Simulation summary

Task: estimate the r2SCAN+rVV10 result for ordered CuAlTe₁.₅Se₀.₅ [Fmm2, No. 42].
Answer: volume 25.5 Å³ per atom

Q: What does optB86b-vdW give for Pd₃Se₄ [Fd3̄m, No. 227]?
A: The volume is 21.0 Å³ per atom.

Q: What does r2SCAN give for BaNi₃P₇ [R3m, No. 160]?
A: The volume is 19.1 Å³ per atom.

Q: What does r2SCAN give for TaWB₂ [I4₁md, No. 109]?
A: The volume is 10.8 Å³ per atom.

Q: What does HSE06 give for lanthanum(III) tungstate [C2/c, No. 15]?
A: The volume is 15.3 Å³ per atom.

Q: What does r2SCAN give for Ti3B2S2 [P-6m2]?
A: The volume is 11.9 Å³ per atom.

Q: What does r2SCAN give for ScVB₄ [P6/mmm, No. 191]?
A: The volume is 8.8 Å³ per atom.

Q: What does r2SCAN+U give for LiBaV₂Si₄O₁₂ [C2/m, No. 12]?
A: The volume is 11.3 Å³ per atom.

Task: estimate the HSE06 result for TmBO3 [R-3c].
Answer: volume 11.4 Å³ per atom
In the lab, TmBO3 (P63/mcm) shows a volume of 10.88 Å³/atom (diffraction).

Q: What does HSE06 give for AsP₇ [P1, No. 1]?
A: The volume is 19.7 Å³ per atom.

Task: estimate the r2SCAN result for tungsten trioxide [I4̄3m, No. 217].
Answer: volume 13.9 Å³ per atom
When WO3 (P21/c) is measured, the volume is 13.22 Å³/atom (diffraction).

Task: estimate the r2SCAN result for Mg4P6N12Te [R3m].
Answer: volume 13.1 Å³ per atom

Task: estimate the r2SCAN+rVV10 result for Cs₂(NO₃)(N₃) [P2₁, No. 4].
Answer: volume 18.6 Å³ per atom

Q: What does r2SCAN give for AgScS₂ [I4₁/amd, No. 141]?
A: The volume is 19.7 Å³ per atom.

Q: What does r2SCAN give for LaRu3IrSb12 [R-3]?
A: The volume is 24.0 Å³ per atom.

Q: What does r2SCAN give for Tm₁₁S₁₄ [C2/m, No. 12]?
A: The volume is 21.7 Å³ per atom.